According to PBE, KCu2TaS4 [No. 40] has an E_f of -0.88 eV per atom.
As measured, Rb2MnSe2 (Ibam) has a volume of 33.13 Å³/atom (diffraction). According to r2SCAN+rVV10, Rb2MnSe2 [No. 72] has a volume per atom of 32.2 Å³ per atom.
According to r2SCAN+U, CoFe2GeO6 [No. 146] has a volume per atom of 10.0 Å³ per atom.
According to r2SCAN, Th3RuPt2Al3 [P-62c] has an E_f of -1.00 eV per atom.
According to HSE06, Rb2Pt3Se4 [No. 70] has a calculated VBM–CBM gap of 2.16 eV.
At the DD-r2SCANH with spin-orbit coupling level, BaZnAsF [No. 129] shows a difference between the lowest direct and fundamental band gaps (E_dir − E_g) in DD-r2SCANH of 0.00 eV.
At the r2SCAN+U level, Bi2CuFeO6 [No. 146] shows a volume per atom of 12.1 Å³ per atom.
When Tl2Te3 (Cc) is measured, the density is 7.988 g/cm³ (monoclinic, X-ray density, X-ray diffraction). At the r2SCAN level, Tl2Te3 [No. 9] shows a mass per unit volume of 7.19 g/cm^3, a decomposition energy (negative if stable) of 32 meV atom⁻¹ and an E_coh of 2.40 eV per atom.